According to r2SCAN0, InLi2BS4 (I-4) has a calculated band gap of 5.10 eV.
At the DD-PBE0 level, GaCuCl3Br (P1) shows a calculated band gap of 4.80 eV.
At the GW (G₀W₀@r2SCAN) level, C2H2Cl4 (P2_1/c) (P = 1.5 GPa) shows a calculated band gap of 8.17 eV.
According to DFT-HSE06, Ag2CaGeS2Se2 (Fmm2) has a calculated band gap of 2.15 eV.
At the HISS level, CH4N2S (P21/c) (at 8 GPa) shows a calculated band gap of 5.22 eV.
According to DFT-r2SCAN, CO2 (P42/mnm) (at 0.5 GPa) has a calculated band gap of 7.14 eV.
At the DFT-HSE06 level, BiBa2KO5 (Immm) ((010)-plane biaxial strain: -0.5%) shows a calculated band gap of 3.12 eV.
At the PBE0 level, SnMgH6 (P312) shows a calculated band gap of 2.35 eV.
According to GW (G₀W₀@r2SCAN), GaTlF6 (R-3) (same cell size and shape as InGaF6) has a calculated band gap of 6.08 eV.
According to r2SCAN+rVV10, As4SO7 (P-1) has a calculated band gap of 3.28 eV.
According to N12-SX, LaClAt2 (R3m) ((0001)-plane biaxial strain: +3%) has a calculated band gap of 2.74 eV.
According to DFT-HSE06, IrBO3 (R-3c) has a calculated band gap of 3.57 eV.
Experimentally, unstrained V4GaS8 (cubic lacunar spinel, F-43m) has a band gap of 0.26 eV (single crystal, 300 K, infrared reflectivity). At the DFT-PBEsol level, V4GaS8 (F-43m) (+1.5% biaxial strain in the (001) plane, other dimensions held) shows a calculated band gap of 0.00 eV.
At the DFT-HSE06 level, SnY2Te4 (Cm) (P = 0.5 GPa) shows a calculated band gap of 1.06 eV.
According to mBEEF, AlCuSSe (C2) has a calculated band gap of 1.97 eV.
In experiments on unstrained Cu2CdSnSe4 (I-42m), the band gap is 0.89 eV. According to DFT-HSE06, stannite Cu2CdSnSe4 (I-42m) (+6.75% shear strain between [100] and [001]) has a calculated band gap of 0.48 eV.
At the vdW-DF-cx level, Al2In2SeS3 (Cm) (Cm ordering, 40% unlike pairs) shows a calculated band gap of 0.00 eV.
At the DFT-HSE06 level, Bi2CdK2Rb2 (R-3m) shows a calculated band gap of 0.82 eV.
According to DFT-r2SCAN, Rh3Pt5 (R-3m) has a calculated band gap of 0.00 eV.
At the revM11 level, Cs2Cu2ZrTe4 (C222) (-1.5% biaxial strain in the (001) plane) shows a calculated band gap of 6.20 eV.
According to DFT-PBEsol, CrRuCo4Al2 (R-3m) has a calculated band gap of 0.00 eV.
As measured, unstrained CdAs2 (I4122) has a band gap of 1.0 eV (approximate value, crystalline). According to sX-LDA, CdAs2 (cadmium diarsenide) (I4_122) ((110)-plane biaxial strain: +2%) has a calculated band gap of 0.47 eV.
At the LDA (VWN) level, Mn2Fe5Al (I4/mmm) shows a calculated band gap of 0.00 eV.
At the DFT-HSE06 level, Pt2SnSe6 (C2/m) shows a calculated band gap of 1.02 eV.